First-principles data

Task: estimate the Stillinger-Weber (force field) result for Zn4STe3 (Pmm2).
Answer: average volume per atom 26.1 Å3/atom

Q: What does GGA-PBEsol give for LaAuZn2Ge (No. 107) (remark: without LO-TO splitting)?
A: The highest phonon wavenumber at q = 0 (without LO–TO splitting) is 207 cm-1.

Q: What does GGA-PBEsol give for BaZn2InSn (No. 119)?
A: The incompressibility is 49 GPa.

Q: What does r²SCAN give for MgAl2TiO6 (No. 148)?
A: The theoretical density is 3.602 g/cc, the average nearest-neighbor distance is 1.888 angstrom, the a is 4.924 angstrom, the lattice parameter c is 14.63 angstrom and the average Mg-site bond length (6 nearest neighbors) is 2.109 angstrom.

Task: estimate the HSE06 result for AlRhF6 (No. 148) (+3% uniaxial strain along [1-100]).
Answer: computed direct band gap 4.307 eV

Q: What does HSE06 give for PdAg2 (P-3m1) (on the lattice of PdZn2)?
A: The lowest q = 0 optical phonon frequency ν_opt (minus sign if imaginary) is 114.4 cm-1.

Task: estimate the GGA-PBEsol result for ordered Mg0.4Zn0.6S0.4Te0.6 (No. 160) (remark: without LO-TO splitting).
Answer: highest phonon wavenumber at q = 0 (without LO–TO splitting) 354 cm-1

Task: estimate the optB88-vdW result for Ti6NbV2Zn3 (No. 65).
Answer: average volume per atom 15.7 Å3/atom

Q: What does GGA-PBEsol give for BaAgSiGe2 (I4mm) (remark: doubtful)?
A: The intraband plasma energy for polarisation parallel to the c axis is 2.314 eV and the ρλ along the c-axis is 67.01 10⁻¹⁶ Ω m².

Q: What does rVV10 give for Hf2ZrSnSe2S6 (No. 8)?
A: The incompressibility is 36 GPa.

Q: What does r²SCAN give for chalcopyrite MgSiP2 (I-42d) (+2% uniaxial strain along [110], other dimensions held)?
A: The average nearest-neighbor distance is 2.336 angstrom, the shortest Mg nearest-neighbour distance is 2.560 angstrom and the d_max from Mg to its first coordination shell is 2.577 angstrom.

In the lab, unstrained SnS2 (P-3m1) shows a highest zone-centre phonon of 339 cm⁻¹ (single crystal, room-temperature far-infrared reflectivity).
Task: estimate the HSE06+D3 result for 1T-tin disulfide (+2.25% shear strain between [0001] and [11-20]) (remark: without LO-TO splitting).
Answer: highest phonon wavenumber at q = 0 (without LO–TO splitting) 354 cm-1